Computed values

Formula	Symmetry	Case	measured	Method	Remark	Result
tetragonal Ni9Pt intermetallic	No. 139	-	Pt0.1Ni0.9 (alloy, Fm-3m): formation enthalpy = -2.72 kJ/mol, or -0.0282 eV/atom (298 K, solid solution, from solid Pt and Ni)	r2SCAN	-	enthalpy of formation 0.1 eV/atom
hexagonal CuIrO2 (copper iridium oxide)	No. 194	-	-	r2SCAN+U	-	net spin moment 0.0 μ_B/atom
tetragonal CdSnF6 (cadmium tin fluoride)	No. 86	-	-	r2SCAN+rVV10	-	crystal density 4.63 g/cm³; energy relative to the most stable decomposition products 15 meV/atom; cohesive energy of the solid 3.93 eV/atom
Ta2AlB2	Pmmn	(001) surface, slab: large	-	RPBE	-	H adsorption energy (RPBE) -0.62 eV
monoclinic ordered CdSnSb1.5P0.5	No. 5	-	-	r2SCAN+rVV10	-	crystal density 5.60 g/cm³; energy relative to the most stable decomposition products 17 meV/atom; cohesive energy of the solid 2.75 eV/atom
orthorhombic Sn2SiSe4	No. 62	(010)-oriented surface	-	r2SCAN	-	surface formation energy 0.1 J m⁻²
orthorhombic dipotassium yttrium pentafluoride	No. 63	-	K2YF5 (Pnma): volume = 16.20 Å³/atom (293 K, diffraction)	r2SCAN	-	volume per atom 22 Å3/atom
tetragonal ZrTe4 (zirconium telluride)	No. 124	-	-	r2SCAN+rVV10	-	net spin moment 0.0 μ_B/atom
tetragonal ordered MgSn0.5Ge0.5N2	No. 82	-	-	r2SCAN	-	calculated VBM–CBM gap 2.2 eV
DyAl3C3	Pbca	-	-	r2SCAN+rVV10	4f moments left out	net spin moment 0.0 μ_B/atom
cubic KRuO3 (potassium ruthenium oxide)	No. 221	-	-	r2SCAN	-	volume per atom 12 Å3/atom
orthorhombic FePd5 intermetallic	No. 65	-	-	r2SCAN	-	volume per atom 15 Å3/atom
orthorhombic Sr4SiTeS	No. 24	-	-	r2SCAN+rVV10	-	net spin moment 0.0 μ_B/atom
monoclinic Y11ThTa3TcO28	No. 3	-	-	r2SCAN	-	modulus of rigidity 88 GPa; Young's modulus of elasticity 222 GPa
tetragonal PbCu16Be7Ge8Te32	No. 81	-	-	PBEsol	-	net spin moment 0.0 μ_B/atom
orthorhombic CaTi4O6 (calcium titanium oxide)	No. 63	(130)-oriented surface	-	r2SCAN	-	E_vac − E_F 1.8 eV
monoclinic Fe4ZnGa intermetallic	No. 12	-	-	r2SCAN	-	enthalpy of formation -0.1 eV/atom
triclinic (NH4)2Cd(NH3)2(C2O4)Cl2	No. 2	-	-	derived from HSE06, and from the study of self-trapping (r2SCAN+rVV10, with the carrier's self-interaction removed)	-	calculated band gap minus the self-trapped hole level depth 1.39 eV
LiAcMo6Se6S2	P1	-	-	r2SCAN+rVV10	-	modulus of rigidity 44 GPa; Young's modulus of elasticity 111 GPa
trigonal Na3Ti14N18 (sodium titanium nitride)	No. 162	(2-1-14)-oriented surface	-	r2SCAN	-	surface formation energy 1.2 J m⁻²
Er11Ni8Bi11	C2	-	-	HSE06	4f levels left out	calculated VBM–CBM gap 0.0 eV
AcZrO2N	Pnma	-	-	an optimally tuned hybrid (PBE-based, with a spin-orbit correction)	-	calculated E_g,dir − E_g,fund (OT hybrid functional) 0.00 eV
orthorhombic LiMgInTeO6	No. 33	-	-	r2SCAN+rVV10	-	enthalpy of formation -1.9 eV/atom
orthorhombic ordered BeTe0.5Se0.5	No. 33	-	-	HSE06	-	calculated minimum direct band gap 3.45 eV